Néel temperature: calculated and measured

FeCl2·2H2O (C2/m): calculated: r2SCAN+U+rVV10 12 K | expt.: 23 K; 22.3 K
double perovskite Ba2MnMoO6: calculated: r2SCAN+U 11 K | expt.: 9.37 K (for Mn, of the Mn moments, though 7.9 K by muon spin relaxation, by neutron diffraction, on a powder)
Cu2(OH)3Cl (P21/m): calculated: r2SCAN+U+rVV10 13 K | expt.: 7.2 K
tavorite LiFe(SO4)F: calculated: r2SCAN+U 15 K | expt.: 25 K (by magnetic susceptibility)
thiospinel CoRh2S4: calculated: r2SCAN 262 K; r2SCAN linear response, Monte Carlo 262 K | expt.: 400 K (spinel); 418 K (for Co, of the Co moments)
PdAs2O6 (P-31m): calculated: r2SCAN 140 K; r2SCAN linear response, Monte Carlo 130 K | expt.: 150 K (approximate); 140 K (from susceptibility and heat capacity, on a powder)
zinc-blende MnTe: calculated: r2SCAN 72 K | expt.: 60 K (zincblende, approximate, thick layer)
NdCrO3 (Pnma): calculated: r2SCAN linear response, Monte Carlo 173 K | expt.: 224 K (Cr sublattice); 214 K; 220 K (for Cr, of the Cr moments)